DFT results

According to PBE, the Ag-Cu-Al compound AgCu11Al4 (space group #115) (+0.5% biaxial strain parallel to (001)) has a mean atomic volume of 13 Å³ per atom.

At the PBE level, Pt5Pd2NiSi8 (platinum palladium nickel silicide) (space group #6) (-1.2% strain applied along the [010] axis) shows a mean atomic volume of 15 Å³ per atom.

At the PBE+D3 level, Ba2BiSbO6 (space group #148) shows a mean atomic volume of 16 Å³ per atom. In the lab, it shows a volume of 15.66 Å³/atom (diffraction).

According to MACE-MPA-0 (machine-learned potential), In2GaAlSb4 (space group Pmm2) (-2% uniaxial strain along [010]) has a mean atomic volume of 33 Å³ per atom.

According to MACE-MPA-0 (machine-learned potential), BaSrZr2O6 (barium strontium zirconium oxide) (space group #38) (-1.5% biaxial strain parallel to (001)) has a mean atomic volume of 15 Å³ per atom.

According to r²SCAN, D03 Ni3Sn has a mean atomic volume of 13 Å³ per atom. In experiments on Ni3Sn (Fm-3m), the volume is 13.37 Å³/atom (diffraction).

At the PBEsol level, HfRuSi (space group F-43m) shows a mean atomic volume of 18 Å³ per atom.

According to r²SCAN, ordered GeS0.5Te0.5 (space group #123) (under 1.5 GPa) has a mean atomic volume of 23 Å³ per atom.

According to PBEsol, Cr2F5 (space group C2/c) has a mean atomic volume of 13 Å³ per atom. In experiments on it, the volume is 12.87 Å³/atom (diffraction).

According to MACE-MPA-0 (machine-learned potential), the Hf-Zr-Ni-Sn compound HfZrNi2Sn2 (space group #160) (+3% biaxial strain parallel to (11-20)) has a mean atomic volume of 20 Å³ per atom.

At the CHGNet 0.3.0 (machine-learned potential) level, HfVO4 (space group P4/mmm) (at 9 GPa) shows a mean atomic volume of 10 Å³ per atom.

At the MACE-MPA-0 (machine-learned potential) level, Li4Au2CdSn (space group R3m) shows a mean atomic volume of 17 Å³ per atom.

According to PBE, wurtzite aluminium nitride has a mean atomic volume of 11 Å³ per atom. Experimentally, it has a volume of 10.43 Å³/atom (diffraction).

According to LDA, ordered SnS0.8Se0.2 (space group #71) has a mean atomic volume of 24 Å³ per atom.

According to PBEsol, thiogallate-type cadmium aluminum selenide (+0.8% biaxial strain parallel to (001)) has a mean atomic volume of 25 Å³ per atom. Experiment gives unstrained CdAl2Se4 (I-4) a volume of 25.20 Å³/atom (diffraction).

According to GFN1-xTB (tight binding), Chevrel phase Mo6CaS8 (-0.8% strain applied along the [0001] axis) has a mean atomic volume of 18 Å³ per atom.

At the PET-OMAD-S (machine-learned potential) level, Na2ClBr (space group Amm2) shows a mean atomic volume of 26 Å³ per atom.

According to PET-OMat-S (machine-learned potential), PbSi7C8 (space group #160) (+0.5% biaxial strain parallel to (0001)) has a mean atomic volume of 11 Å³ per atom.

At the PBEsol level, the Ir-Cu-Al compound IrCuAl6 (space group #187) (under 5 GPa) shows a mean atomic volume of 15 Å³ per atom.

At the PW91 level, ordered Ga0.5Al0.5N (space group #123) shows a mean atomic volume of 9 Å³ per atom.

According to r²SCAN, Ga4P2AsSb (space group Pm) has a mean atomic volume of 23 Å³ per atom.

According to PET-OMat-S (machine-learned potential), Heusler MnNi2Ge (space group Fm-3m) has a mean atomic volume of 12 Å³ per atom.

At the PBEsol level, ScGaN2 (space group R-3m) shows a mean atomic volume of 10 Å³ per atom.

At the GFN1-xTB (tight binding) level, Ti5CN4 (space group C2/m) (-3% biaxial strain in the (001) plane) shows a mean atomic volume of 9 Å³ per atom.

According to PBE, the Ni-Ag-Sn compound Ni3Ag3Sn2 (space group #25) has a mean atomic volume of 16 Å³ per atom.

At the LDA level, D019 V3Sn (under 8 GPa) shows a mean atomic volume of 14 Å³ per atom. In the lab, V3Sn (P63/mmc) at ambient pressure shows a volume of 15.99 Å³/atom (diffraction).

According to PBE, PdCo (space group P-3m1) (-1% biaxial strain in the (0001) plane) (remark: not the ground state) has a mean atomic volume of 13 Å³ per atom.

At the PBEsol level, ordered In0.5Ga0.5N (space group #156) shows a mean atomic volume of 13 Å³ per atom.

According to LDA, ordered HfS1.5Se0.5 (space group #156) has a mean atomic volume of 21 Å³ per atom.

According to r²SCAN, diniobium pentoxide (Nb2O5) (space group #55) (+1.5% biaxial strain parallel to (001)) has a mean atomic volume of 18 Å³ per atom. In experiments on unstrained Nb2O5 (C2/c), the volume is 11.91 Å³/atom (diffraction).

At the PBEsol level, Hg2P3Cl (space group C2/c) (+1.6% uniaxial strain along [100]) shows a mean atomic volume of 22 Å³ per atom.

According to r²SCAN, Hf3ZrC2N2 (space group I4/mmm) has a mean atomic volume of 12 Å³ per atom.